At the r2SCAN+U level, FeNi2F6 in P42/mnm shows a volume of 11.5 A^3/atom.

At the r²SCAN level, YPdGa2 in Cmcm shows a volume of 18.3 A^3/atom.

At the r2SCAN+D4 level, As2O3 in P21 shows a volume of 16.2 A^3/atom. When As2O3 (P21/c) is measured, the volume is 15.41 Å³/atom (diffraction).

According to r2SCAN+U, elpasolite CeNaCs2F6 has a volume of 19.5 A^3/atom.